Computed values

According to LDA, CrB-type CaSi (space group Cmcm) (remark: doubtful) has an average electron speed at the Fermi level of 3.389 10⁵ m/s. According to MACE-MPA-0+D3(BJ) (machine-learned potential), LaLuAl2O6 (space group P-3m1) has an arithmetic mean of the Voigt and Reuss shear moduli of 63.68 GPa, an E_VRH of 168.4 GPa, a C11 of 192.9 GPa, a C12 of 118.0 GPa, a C13 of 141.1 GPa and a C33 of 267.6 GPa. At the GFN1-xTB (tight binding) level, TiSi5N8 (space group #82) shows an arithmetic mean of the Voigt and Reuss shear moduli of 80.74 GPa, an E_VRH of 213.5 GPa, a C11 of 275.6 GPa, a C12 of 167.6 GPa and a C13 of 159.7 GPa. According to GGA-PBE, lithium silver niobium oxide (LiAgNb2O6) (space group #146) (biaxial ε∥ = +1.2%, (0001) plane) has a cell volume per atom of 12.9 Å³/atom. At the GGA-PBE level, rock salt sodium bromide (space group #225) (biaxial ε∥ = -1.5%, (111) plane) shows a lattice parameter a of 5.987 Å, a crystallographic density Dx of 3.186 g cm⁻³, an average nearest-neighbour interatomic distance of 2.994 Å, a shortest Na–X distance (X in the first shell) of 2.994 Å, a longest Na bond length in the first coordination shell of 2.994 Å and a lattice strain perpendicular to the (111) planes of 1.234 %. Experiment gives unstrained NaBr (Fm-3m) a density of 3.2 g/cm³ (single crystal, 293 K). Experiment gives unstrained NaBr (rocksalt, Fm-3m) a = 5.936 Å. At the GGA-PBE level, rhombohedral bismuth iron oxide (at 3 GPa) shows a largest local spin magnetic moment μ_spin of 3.678 μB. Measurements on BiFeO3 (R3c) at ambient pressure find an ordered moment of 3.8 μB (for Fe, approximate). According to vdW-DF-cx, K3LaCl6 (space group Fm-3m) has a formation energy of -2.29 eV per atom. According to PET-OMat-S+D3(BJ) (machine-learned potential), vanadium tantalum oxide (VTaO4) (space group #166) has an arithmetic mean of the Voigt and Reuss shear moduli of 119.6 GPa, an E_VRH of 309.9 GPa, a C11 of 431.8 GPa, a C12 of 145.9 GPa, a C13 of 196.9 GPa and a C33 of 333.6 GPa. According to WC, ordered Al0.25In0.75P (space group #215) has a calculated minimum direct energy gap of 1.162 eV. Measurements on Al0.25In0.75P (alloy, P63mc) find a band gap of 2.05 eV (nanostructure, 300 K, cathodoluminescence). At the GGA-PBEsol level, InGa2P2Sb (space group #44) (in the InGa2As2Sb lattice) shows a bulk modulus K of 43 GPa. According to GGA-PBE, indium manganese iron oxide (In2MnFeO6) (space group #187) (applied [0001]–[1-100] shear of +1.12%) has a total magnetic moment per atom of 0.86 μB/atom. At the GGA-PBE level, Co7Sn4 (space group P-6m2) shows a cell volume per atom of 14.7 Å³/atom. At the LDA level, divanadium pentoxide (V2O5) (space group #59) (+1% [100] uniaxial strain) shows a lattice parameter a of 3.562 Å, a lattice parameter b of 11.57 Å, a unit cell dimension c of 3.955 Å, a crystallographic density Dx of 3.706 g cm⁻³, an average nearest-neighbour interatomic distance of 1.693 Å and a shortest O–X distance (X in the first shell) of 1.592 Å. As measured, V2O5 (Pmmn) has a = 11.51, c = 4.37 Å (single crystal, on the paper's own axes). As measured, unstrained V2O5 (rhombic, Pmmn) has a density of 3.357 g/cm³ (291 K). At the GGA-PBEsol level, NiAsTe (space group #71) shows a lattice parameter a of 3.615 Å, a lattice parameter b of 5.644 Å, a unit cell dimension c of 10.64 Å, a crystallographic density Dx of 7.989 g cm⁻³ and an average nearest-neighbour interatomic distance of 2.564 Å. At the GGA-PBE level, aluminum orthoarsenate (AlAsO4) (space group #82) shows an average ε∞ of 2.424, a n_avg (long-wavelength limit, mean over directions) of 1.557 and a double refraction (ne − no) of 0.013. Measurements on AlAsO4 (trigonal, P3121) find a refractive index of 1.596 (at 589.6 nm). At the rigid-ion Morse (force field) level, magnesium zinc oxide (MgZn5O6) (space group #8) shows a bulk modulus K of 145 GPa. At the PET-MAD-S 1.6 (machine-learned potential) level, ordered KTa0.5Nb0.5O3 (space group #38) ((001)-plane biaxial strain: +1.5%, cell clamped out of plane) shows a total energy per atom referenced to zero strain of 7.371 meV per atom and a mean in-plane normal stress in the tension-positive convention of 5.925 GPa. According to PBE0@PBE, MgGa2S2Se2 (space group #5) has a calculated minimum direct energy gap of 3.952 eV. According to GGA-PBEsol, strontium aluminum bismuth oxide (Sr2AlBiO6) (space group #225) (at 9 GPa) has a me* of 0.22 m_e. According to GGA-PBE, PtIr3GeSi3 (space group #6) has a cell volume per atom of 15.1 Å³/atom. At the r²SCAN+D3(BJ) level, Mg3Ga2O5Cl2 (space group #139) shows a me* of 0.47 m_e. According to GGA-PBE, PtNiGeSi (space group P21) (-2.25% uniaxial strain along [100]) has a longest Ni bond length in the first coordination shell of 3.112 Å and an average transverse strain of 1.175 %. At the HSE06 level, AlN (space group P63/mmc) (at 2 GPa) shows a calculated minimum direct energy gap of 3.819 eV. In experiments on AlN (F-43m), the smallest direct gap is 5.93 eV (film, spectroscopic ellipsometry). At the GGA-PBE level, the Ni-Cu-Al compound NiCuAl2 (space group #44) shows a cell volume per atom of 13.1 Å³/atom.